Calculated properties

| crystal | space group | system | experimental value | theory | remark | V/N [Å^3/atom] |
|---|---|---|---|---|---|---|
| BaAg2GeSSe3 | Cm | -0.75% uniaxial strain along [100] | - | DFT-HSE06 | - | 26.2 |
| Ta3MoW2C3 | P3m1 | - | - | MACE-MPA-0 (machine-learned potential) | - | 13.2 |
| trigonal GeBi2Sb2S7 | P3m1 | - | - | r2SCAN+rVV10 | - | 24.2 |
| monoclinic Ni2Co2PtFe2 | C2/m | - | - | DFT-PBEsol | - | 11.4 |
| tetragonal Al3Cu3Ag | I4mm | - | - | MACE-MPA-0 (machine-learned potential) | - | 14.2 |
| TiMoCo6 | P-6m2 | - | - | DFT-r2SCAN | - | 11.1 |
| orthorhombic HgInLaS3 | Cmcm | +1% [100] uniaxial strain | - | PET-OMAD-S+D3(BJ) (machine-learned potential) | - | 25.3 |
| tetragonal Al8Ru2Ni3Rh3 | P4/mmm | - | - | DFT-HSE06 | - | 12.6 |
| Mn2O3 | R-3 | - | volume = 9.87 Å³/atom (diffraction) | SevenNet-l3i5 (machine-learned potential) | - | 10.5 |
| C11b AlCr2 | I4/mmm | +0.5% [001] uniaxial strain | - | DFT-PBEsol | - | 12.2 |
| Si3GeSn2 | P3m1 | -2% biaxial strain in the (0001) plane | - | DFT-r2SCAN | - | 24.2 |
| trigonal Tl2TaTi3C2 | P3m1 | - | - | GAM | - | 15.6 |
| orthorhombic Sn4Pd | Ccce | - | volume = 23.55 Å³/atom (diffraction) | MS1 | - | 23.7 |
| tetragonal ZnCaSr4 | P4/mmm | - | - | HSEsol | - | 43.7 |
| C10H6Br2AuI4N2 | P-1 | - | - | HSE06+D3(BJ) | - | 17.7 |
| MgNa2SnS4 | I-4 | - | - | PET-OMat-S (machine-learned potential) | doubtful: it relaxed to a cell whose proportions differ from the given one's by over 8% | 26.7 |